Calculated properties

MgZnTaN3 in C2/m / HSE06 hybrid DFT / net moment: 0.00 μB/atom
RbBF₄ in I-42m / r2SCAN+rVV10 / energy of formation: -3.25 eV/atom; vs experiment: RbBF4 (Pnma): formation enthalpy -1880 kJ/mol (298.15 K, National Bureau of Standards critical evaluation of thermochemical measurements)
BiAuS₂ in P2₁/m / r2SCAN+rVV10 / net moment: 0.00 μB/atom
CoMnN2 in R3m / r2SCAN meta-GGA / volume: 10.2 Å³/atom
V₂O₅ in I4₁ / r2SCAN meta-GGA / volume: 23.4 Å³/atom; vs experiment: V2O5 (Pmmn): volume 12.80 Å³/atom (292 K, diffraction)
TlMgVO₄ in P6₃ / r2SCAN meta-GGA / density: 4.72 g/cm³ / energy above competing phases: 28 meV/atom / cohesive energy: 5.20 eV/atom
Sr2Cu3O4Cl2 in I4/mmm / r2SCAN meta-GGA / computed least direct gap: 1.25 eV
SrZnSi₂O₆ in C2/c / DFT (PBE) / volume: 12.1 Å³/atom
Li₄HgP₂ in R-3m / r2SCAN meta-GGA / density: 3.62 g/cm³ / energy above competing phases: 6 meV/atom / cohesive energy: 2.56 eV/atom
Sr₃Bi₂Fe₂O₉ in Imm2 / r2SCAN+rVV10 / largest atomic moment: 3.56 μB / magnetisation: 0.02 T / size of the spin polarisation at Fermi level: 73 % / lead of parallel spins over the best other order: -224 meV per magnetic atom
Ac₃Au₃Sb₄ in I-43d / r2SCAN+rVV10 / energy of formation: -1.07 eV/atom
Ba₂(BO₃)(NO₃) in Pmmn, compare: mixture / DFT (PBEsol) / band gap in PBEsol: 1.48 eV
NiS₄ in P-1 / r2SCAN+rVV10 / volume: 19.6 Å³/atom
Rb2CuFeCl6 in P-3m1 / r2SCAN+rVV10 / volume: 24.3 Å³/atom
La₂MgGa₂ in P4/mbm / r2SCAN meta-GGA / volume: 27.2 Å³/atom
Sr₃FeN₃ in P6₃/m / r2SCAN meta-GGA / energy of formation: -0.81 eV/atom